Calculated properties

We ran r²SCAN on cubic PdAsTe in P2₁3, cubic and found that its calculated density is 7.94 g/cc, its decomposition energy (negative if stable) is 33 meV atom⁻¹, its cohesive energy is 3.39 eV/atom and its electronic density of states at the Fermi level N(E_F) is 0.50 per eV per atom. When the (112) face of orthorhombic Ta₃W in Immm, orthorhombic is calculated with r²SCAN, the electron work function is 4.83 eV. Experiment gives BaBi2O6 (P-31m) an optical gap of 1.93 eV (diffuse reflectance). We ran DD-r2SCANH with spin-orbit coupling on trigonal BaBi₂O₆ in P3̄1m, trigonal and found that its calculated VBM–CBM gap is 3.81 eV. When MAX-phase Ti₂GeC is calculated with r2SCAN+rVV10, the G is 118 GPa and the modulus of elasticity is 287 GPa. We ran r2SCAN+rVV10 on GaMo4Te4Se4 in F-43m and found that its heat of formation is -0.55 eV/atom. When the (100) face of orthorhombic GaSbO₄ in Cmmm, orthorhombic is calculated with HSE06, as a correction to r2SCAN+rVV10, the ionisation energy calculated with HSE06 is 9.44 eV and the electron affinity χ calculated with HSE06 is 6.39 eV. When trigonal ZrTiS₄ in P3̄m1, trigonal is calculated with HSE06+D3, the calculated VBM–CBM gap is 0.77 eV. When hexagonal LaRh₃Ge₂ in P6/mmm, hexagonal is calculated with r2SCAN+rVV10, the bulk modulus is 169 GPa. We ran r²SCAN on AlTa2O6 in Cmmm and found that its bulk modulus is 254 GPa. In the lab, NbO (Pm-3m) shows a volume of 12.44 Å³/atom (diffraction). We ran r²SCAN on NbO in Pm-3m and found that its atomic volume is 12.5 Å³ per atom. We ran r²SCAN on the (310) face of tetragonal Ta₄Ir in I4/m, tetragonal and found that its electron work function is 4.61 eV. When the (001) surface of NaCaPt2Ge in C2 is calculated with r²SCAN, the E_surf is 0.90 J/m^2. We ran a fit to the RPA's screening (on r2SCAN's bands) on tetragonal In₂TeS₄ in I4/m, tetragonal and found that its inverse screening length μ is 1.22 Å⁻¹. We ran RPBE on tetragonal Y₄As₃S in I4/mmm, tetragonal and found that its RPBE ΔE_ads(*N) is 0.73 eV. When tetragonal In₂SbP in I4̄2d, tetragonal is calculated with RPBE (remark: relaxed again to a volume 8% larger than its try's), the RPBE ΔE_ads(*O) is 0.61 eV, the RPBE adsorption energy of CO is -0.04 eV and the RPBE adsorption energy of O relative to that of CO is 0.65 eV. We ran a hydrogen-like model (on r2SCAN+rVV10's band mass) on germanium at the indium position (GeIn) in tetragonal In₂SbAs in P4̄m2, tetragonal (remark: a hydrogen-like estimate) and found that its donor ionisation energy E_C − E_D calculated with HSE06 is 0.00 eV and its HSE06-calculated depth ΔE of the deepest defect level from the closer of E_c and E_v is 0.00 eV. We ran r2SCAN+rVV10 on tetragonal MgBiSb in P4/nmm, tetragonal and found that its atomic volume is 29.2 Å³ per atom. We ran r²SCAN on orthorhombic NaLuTi₂O₆ in Pmn2₁, orthorhombic and found that its bulk modulus is 179 GPa. We ran r2SCANh on orthorhombic Bi₁₆Mg₇PtO₄₈ in Fmmm, orthorhombic and found that its calculated density is 8.13 g/cc and its decomposition energy (negative if stable) is 35 meV atom⁻¹. We ran r²SCAN on a neutral strontium vacancy defect (VSr) in tetragonal Sr₅Au₂O₈ in I4/mmm, tetragonal (Sr-rich) and found that its formation enthalpy is 6.96 eV. We ran r²SCAN on a dilute P solute in Ti2SiC in P63/mmc and found that its solution energy of P on the C site is 0.19 eV, its E_sol(P_C) at the solubility limit is 1.75 eV and its volume change per P atom substituting for C is 10.8 Å³. We ran HSE on zinc-blende BeS in F4̄3m, cubic and found that its atomic volume is 14.3 Å³ per atom. When DyFeB in P4/nmm is calculated with r2SCAN+rVV10, the atomic volume is 15.5 Å³ per atom. When rhombohedral HgZn₄S₅ in R3m, rhombohedral is calculated with HSE06 with spin-orbit coupling where it matters, at 300 K, the density of states effective mass of holes calculated with the HSE06 hybrid functional is 2.28 m₀.